DFT results

Task: estimate the HSE06 result for Ag₃TeS₃F (R3m).
Answer: calculated band-gap energy 2.38 eV

Q: What does r²SCAN give for the (10-10) surface of MgScCu2 (P63/mmc) (3.8 Å film)?
A: The surface energy σ is 1.68 J/m^2.

Task: estimate the PET-MAD-S 1.6 (machine-learned potential) result for a neutral La-on-Ba antisite in BaLaBi (I4/mmm) (30-atom cell, from the pure elements).
Answer: defect formation energy 0.54 eV

Task: estimate the r2SCAN+SOC result for W substituting for Ti (7-fold site) in Ti5Se4 (I4/m) (1 in 15).
Answer: density of states N(E) averaged over approximately EF ± 0.4 eV 0.643 states/eV per atom

Task: estimate the LDA result for Rb₄KI₅ (I4/mmm).
Answer: hole effective mass mh* harmonically averaged over directions 1.131 m_e

Q: What does HSE06 give for the (100) facet of FrCuO₂ (Cmcm) (11.0 Å film)?
A: The calculated smallest direct gap is 3.228 eV.

Q: What does WC give for Y3Ga2Ge2 (C2/m)?
A: The mean atomic volume is 21.6 Å^3/atom.

Task: estimate the PBEsol result for Mg2Pd8Zn (P4/mmm).
Answer: density of states N(E) averaged over approximately EF ± 0.4 eV 0.737 states/eV per atom

Task: estimate the PBEsol result for the (110) facet of MoCoSi (F4̄3m) (7.8 Å film).
Answer: largest on-site spin moment 0.000 μ_B

Task: estimate the HSE06 result for the (001) surface of CeAgSi2 (Cmcm) (6.2 Å film) (remark: doubtful: it includes the strain energy of another functional's geometry).
Answer: surface energy σ 1.20 J/m^2

Task: estimate the r²SCAN result for tin substituting for scandium (Sn_Sc) in B1 ScS (1 in 16).
Answer: substitution energy E_sub 4.69 eV

Q: What does rVV10 give for Sb substituting for Se (site 1 of 5) in HfSSe (P1) (1 in 10)?
A: The substitution energy E_sub is 2.47 eV.

Task: estimate the rVV10 result for a neutral tantalum interstitial (Taᵢ) in TaMoSSe₃ (P3m1) (48-atom cell, from the pure elements).
Answer: defect formation energy 0.55 eV

Q: What does r²SCAN give for a neutral Pd vacancy (site 2 of 5) in Y3TaPd12 (P4/mmm) (32-atom cell)?
A: The mean outward displacement of first-shell atoms from the defect site is -0.067 Å and the maximum host-atom displacement is 0.103 Å.

Q: What does SevenNet-0 (machine-learned potential) give for RuRh₄ (C2/m)?
A: The G_Hill is 55.42 GPa, the Hill Young's modulus EH is 154.6 GPa, the stiffness matrix element C11 is 338.3 GPa, the stiffness matrix element C12 is 209.1 GPa, the stiffness matrix element C13 is 193.1 GPa and the stiffness matrix element C33 is 337.8 GPa.

Q: What does r2SCAN-L give for a neutral Mg-on-Ag antisite (site 1 of 3) in Sr2MgAg4Ga3 (P-4m2) (30-atom cell, from the pure elements) (remark: doubtful: it includes the strain energy of another functional's geometry)?
A: The defect formation energy is -0.05 eV.

Task: estimate the r²SCAN result for the (112̄0) facet of LiNbO3-type MgTiO₃ (R3c) (10.1 Å film).
Answer: surface energy σ 1.54 J/m^2

Task: estimate the AM05 result for the (110) facet of RuRhPt₂Al₄ (P4mm) (10.9 Å film).
Answer: vacuum work function 4.70 eV

Q: What does PBEsol give for the (100) facet of LaAg₃Al (I4mm) (6.4 Å film)?
A: The surface energy σ is 1.08 J/m^2.

Q: What does HISS give for the (100) facet of Pt₅Sn (C2/m) (4.2 Å film)?
A: The calculated band-gap energy is 0.00 eV.

Q: What does GAM give for the (101̄0) facet of HfNi₃Ge₂ (P6₃/mmc) (10.5 Å film)?
A: The density of states N(E) averaged over approximately EF ± 0.2 eV is 0.596 states/eV per atom.

Q: What does r²SCAN give for the (101) surface of Ti4CrGe3 (I4/mcm) (8.8 Å film)?
A: The surface energy σ is 1.99 J/m^2.

Task: estimate the LDA result for the (110) surface of Y5Te (P4/mmm) (5.4 Å film).
Answer: vacuum work function 2.60 eV

Measurements on USAs (P4/nmm) find an ordered moment of 1.24 μB (for U, 4 K, neutron powder diffraction).
Q: What does rVV10 give for USAs (P4/nmm)?
A: The density of states N(E) averaged over approximately EF ± 0.4 eV is 1.424 states/eV per atom, the DOS spin polarization near EF is 72.59 % and the largest on-site spin moment is 1.941 μ_B.

Q: What does LDA give for the (101̄0) facet of Zr₃Co₂Cu₃ (P6̄2m) (17.0 Å film) (remark: doubtful: it includes the strain energy of another functional's geometry)?
A: The surface energy σ is 2.46 J/m^2.

Task: estimate the TM result for Mg₄B₁₅Ge (Cm) (middle pair) (remark: doubtful: it includes the strain energy of another functional's geometry).
Answer: pair binding energy (negative = bound) -0.812 eV

Task: estimate the HISS result for the (001) surface of FeCo4Ni4 (I4/mmm) (6.9 Å film).
Answer: calculated band-gap energy 0.00 eV

Task: estimate the LDA result for a neutral selenium interstitial (Seᵢ) in Mo₃ReS₆Se₂ (Pmm2) (24-atom cell) (remark: doubtful: the cells may differ in a second way, such as a distortion that only some of them made, so their differences needn't come from the stated change).
Answer: density of states N(E) averaged over approximately EF ± 0.4 eV 0.207 states/eV per atom

Q: What does r²SCAN give for the (010) facet of BaCu₂Te₂ (Pnma) (4.4 Å film)?
A: The E_vac − E_CBM is 2.47 eV.

Q: What does rev-vdW-DF2 give for antimony substituting for tellurium (Sb_Te) in MoSTe (Pnma) (1 in 8)?
A: The calculated largest eigenvalue gap in the neighborhood of the Fermi level is 0.539 eV and the calculated HOMO-LUMO energy gap ΔEHL is 0.000 eV.

Task: estimate the PBEsol result for a neutral zirconium vacancy (V_Zr) (next to 1 Sc, 12 Zn and 3 Zr) in ScZr₃Zn₈ (P3m1) (36-atom cell, from the pure elements).
Answer: defect formation energy 1.84 eV

Q: What does LDA give for antimony substituting for selenium (Sb_Se) (site 4 of 5) in Pt₅SSe₅Te₄ (P3m1) (1 in 15)?
A: The density of states N(E) averaged over approximately EF ± 0.4 eV is 0.364 states/eV per atom.